First-principles data

At the r2SCAN level, C2GdMo in Pnma shows a largest atomic moment of 6.91 μB, a magnetisation of 0.00 T, a size of the spin polarisation at Fermi level of 0.0 % and a lead of parallel spins over the best other order of -4 meV per magnetic atom.
According to r2SCAN, Fe5Ti in F-43m has a largest atomic moment of 3.17 μB, a magnetisation of 1.77 T, a size of the spin polarisation at Fermi level of 44 % and a lead of parallel spins over the best other order of 201 meV per magnetic atom.
According to r2SCAN+U, Cr2MnO6 in P42/mnm has a largest atomic moment of 2.70 μB, a magnetisation of 0.96 T, a size of the spin polarisation at Fermi level of 100 % and a lead of parallel spins over the best other order of 36.2 meV per magnetic atom.
At the r2SCAN level, MnNaSb in P4/nmm shows a largest atomic moment of 4.16 μB, a magnetisation of 0.00 T and a lead of parallel spins over the best other order of -330 meV per magnetic atom. Measurements on it find an ordered moment of 4.08 μB (PbFCl type, for Mn, extrapolated to 0 K).
According to PBE, Ac2Co17 in R-3m has a largest atomic moment of 1.73 μB, a magnetisation of 1.16 T, a size of the spin polarisation at Fermi level of 75 % and a lead of parallel spins over the best other order of 224 meV per magnetic atom.
At the r2SCAN level, Co3NiV in Cm shows a largest atomic moment of 1.79 μB, a magnetisation of 0.96 T and a size of the spin polarisation at Fermi level of 38 %.
According to r2SCAN, Mn3PbPd4 in P4/mmm has a largest atomic moment of 4.27 μB, a magnetisation of 0.00 T, a size of the spin polarisation at Fermi level of 0.0 % and a lead of parallel spins over the best other order of -71 meV per magnetic atom.
At the r2SCAN level, Fe3GeScTi in P63mc shows a largest atomic moment of 2.34 μB, a magnetisation of 0.61 T and a size of the spin polarisation at Fermi level of 53 %.
According to r2SCAN, CoPd in Pm-3m has a largest atomic moment of 2.17 μB, a magnetisation of 0.00 T, a size of the spin polarisation at Fermi level of 0.0 % and a lead of parallel spins over the best other order of -16 meV per magnetic atom. As measured, CoPd (alloy, Fm-3m) has a saturation moment per atom of 1.165 μB (magnetic induction). As measured, CoPd (phase not stated) has an ordered moment of 2 μB (for Co, neutron diffraction).
According to r2SCAN+rVV10, ClCuF in Pmmn (remark: the magnetic order is undecided) has a largest atomic moment of 0.66 μB, a magnetisation of 0.00 T and a lead of parallel spins over the best other order of -0.9 meV per magnetic atom.
According to r2SCAN, CeU4N5 in R-3m has a largest atomic moment of 1.52 μB, a magnetisation of 0.00 T, a size of the spin polarisation at Fermi level of 0.0 % and a lead of parallel spins over the best other order of -23 meV per magnetic atom.
According to r2SCAN, double perovskite Ba2O6RuYb has a largest atomic moment of 1.55 μB, a magnetisation of 0.00 T and a lead of parallel spins over the best other order of -31 meV per magnetic atom. In experiments on it, the ordered moment is 2.57 μB (for Ru, 10 K, neutron powder diffraction).
According to r2SCAN+U, KTl2FeF6 in C2/m (remark: the magnetic order is undecided) has a largest atomic moment of 4.08 μB, a magnetisation of 0.00 T and a lead of parallel spins over the best other order of 0.0 meV per magnetic atom.
According to r2SCAN, GaLi2Mn2Te5 in P21 has a largest atomic moment of 4.26 μB, a magnetisation of 0.34 T, a size of the spin polarisation at Fermi level of 100 % and a lead of parallel spins over the best other order of 13 meV per magnetic atom.
At the PBE level, AuMn2 in P6/mmm shows a largest atomic moment of 3.07 μB, a magnetisation of 0.00 T, a size of the spin polarisation at Fermi level of 0.0 % and a lead of parallel spins over the best other order of -429 meV per magnetic atom. Measurements on AuMn2 (I4/mmm) find an ordered moment of 4 μB (for Mn, roughly, by neutron diffraction, on a powder).
According to PBE, CrCsF3 in I4/mcm has a largest atomic moment of 2.97 μB, a magnetisation of 0.00 T and a lead of parallel spins over the best other order of -18 meV per magnetic atom.
At the PBE level, BCo4Fe3 in Cmcm shows a largest atomic moment of 2.62 μB, a magnetisation of 1.85 T, a size of the spin polarisation at Fermi level of 49 % and a lead of parallel spins over the best other order of 86 meV per magnetic atom.
At the PBE level, Br4K2V in Pbam shows a largest atomic moment of 2.54 μB, a magnetisation of 0.00 T and a lead of parallel spins over the best other order of 0.0 meV per magnetic atom.
At the r2SCAN+rVV10 level, CuNb2S4 in P3m1 shows a largest atomic moment of 0.08 μB, a magnetisation of 0.01 T and a size of the spin polarisation at Fermi level of 14 %.
At the HSE06 level, CsF3Pd in R-3m shows a largest atomic moment of 1.43 μB and a magnetisation of 0.13 T.
According to r2SCAN+U, Ni4AlO8 in P-1 has a largest atomic moment of 1.73 μB, a magnetisation of 0.27 T and a lead of parallel spins over the best other order of 3 meV per magnetic atom.
According to r2SCAN+rVV10, F4Fe2O2Zn in C2/m has a largest atomic moment of 3.81 μB, a magnetisation of 0.59 T and a lead of parallel spins over the best other order of -208 meV per magnetic atom.
According to r2SCAN, Fe4HfZr in F-43m has a largest atomic moment of 2.49 μB, a magnetisation of 0.96 T, a size of the spin polarisation at Fermi level of 6 % and a lead of parallel spins over the best other order of 162 meV per magnetic atom.
According to r2SCAN, ZrMnP in P-62m has a largest atomic moment of 3.13 μB, a magnetisation of 0.00 T, a size of the spin polarisation at Fermi level of 0.0 % and a lead of parallel spins over the best other order of -53.7 meV per magnetic atom. When ZrMnP (orthorhombic TiNiSi-type, Pnma) is measured, the saturation moment per atom is 0.6 μB (2 K, magnetometry).
According to r2SCAN, Cl2Ni9O8 in R-3m (remark: the magnetic order is undecided) has a largest atomic moment of 1.58 μB, a magnetisation of 0.12 T and a lead of parallel spins over the best other order of -140 meV per magnetic atom.
At the r2SCAN+rVV10 level, MnPtRh2Se6 in R-3 shows a largest atomic moment of 4.14 μB, a magnetisation of 0.00 T and a lead of parallel spins over the best other order of -38 meV per magnetic atom.
According to r2SCAN, Cr2NaO4 in Fd-3m has a largest atomic moment of 2.16 μB, a magnetisation of 0.76 T and a size of the spin polarisation at Fermi level of 100 %.
At the r2SCAN level, ClEu2F2H in Pmn21 shows a largest atomic moment of 6.75 μB, a magnetisation of 1.58 T and a lead of parallel spins over the best other order of 1 meV per magnetic atom.
According to r2SCAN, CaMn2O4 in Fddd has a largest atomic moment of 3.18 μB, a magnetisation of 0.00 T and a lead of parallel spins over the best other order of -83 meV per magnetic atom. When CaMn2O4 (orthorhombic, Pbcm) is measured, the ordered moment is 3.6 μB (for Mn, 4.2 K).
At the r2SCAN level, F4LiN2V in I-4 shows a largest atomic moment of 1.27 μB, a magnetisation of 0.00 T and a lead of parallel spins over the best other order of -34 meV per magnetic atom.
According to r2SCAN+rVV10, CoMn2O4 in P2/m has a largest atomic moment of 4.07 μB, a magnetisation of 0.16 T and a lead of parallel spins over the best other order of -96 meV per magnetic atom. Measurements on CoMn2O4 (spinel) find a saturation moment per atom of 0.014 μB (4 K).
At the r2SCAN level, CoMnRbS3 in C2221 shows a largest atomic moment of 3.37 μB and a magnetisation of 0.00 T.